Q: What does r²SCAN+rVV10 give for Mg2GeSiN4 (space group Pmn21)?
A: The cell volume per atom is 11.1 Å3/atom.

Q: What does an optimally tuned hybrid (PBE-based) give for GaNbP₂O₁₂S (space group Cc, #9)?
A: The tuned fraction of short-range exact exchange is 35.0 % and the spatial spread of the Wannier orbital on which the hybrid functional is tuned is 0.84 Å².

Q: What does r²SCAN give for the (20-1) surface of Hg8Cd7SnO16 (space group C2/m) (remark: may be polar)?
A: The surface energy is 0.57 J/m2.

Task: estimate the r²SCAN, against HSE06's band edges result for Pb on Bi's site in La4Bi2O9 (space group P1).
Answer: donor ionization energy 2.49 eV, acceptor ionisation energy (EA − EV) 1.19 eV and ionization energy of the deepest defect level, measured from the nearer band edge 1.19 eV

Task: estimate the r²SCAN result for a (010)-oriented surface of HfSc₅N₅ (space group C2/m, #12).
Answer: surface energy 1.38 J/m2

Task: estimate the r²SCAN result for W3MoS8 (space group P-6m2).
Answer: net magnetization 0.00 μ_B/atom

Q: What does HSE06 give for M'-yttrium tantalate (space group P2/c, #13)?
A: The theoretical minimum direct band gap is 6.15 eV, the theoretical Eg^SOC is 5.74 eV, the crystallographic density Dx is 7.53 g/cc and the energy above the convex hull of competing phases is -61 meV per atom.
Measurements on it find an optical gap of 5.1 eV (at an unstated temperature, from absorption and luminescence, on a powder). Measurements on YTaO4 (C2/c) find a band gap of 5.0 eV (transmittance). Measurements on YTaO4 (M' monoclinic, P2/c) find a density of 7.55 g/cm³ (lightly doped phosphor).

Task: estimate the r²SCAN result for Heᵢ in RuLuSr₂O₆ (space group P2₁/c, #14).
Answer: binding energy for single-He insertion -1.44 eV, effective volume of one added helium atom 4.1 Å^3 and change in total cell magnetisation on addition of one helium atom 0.00 μ_B

Q: What does r²SCAN+rVV10 give for BaAs₂P (space group C2/m, #12)?
A: The cell volume per atom is 26.4 Å3/atom.

Q: What does r²SCAN give for Hf₂N₂S (space group P3̄m1, #164)?
A: The cell volume per atom is 14.2 Å3/atom.

Task: estimate the a hydrogen-like model (on r²SCAN+rVV10's band mass) result for Br_{Se} in BiLaOSe₂ (space group P4/nmm, #129) (remark: a hydrogen-like estimate).
Answer: deepest defect transition level measured from the nearer of the VBM and CBM (HSE06) 0.00 eV and HSE06 bromine donor ionization energy 0.00 eV

Task: estimate the r²SCAN result for Nb₃GeN (space group Cmcm, #63).
Answer: E_f -0.84 eV atom⁻¹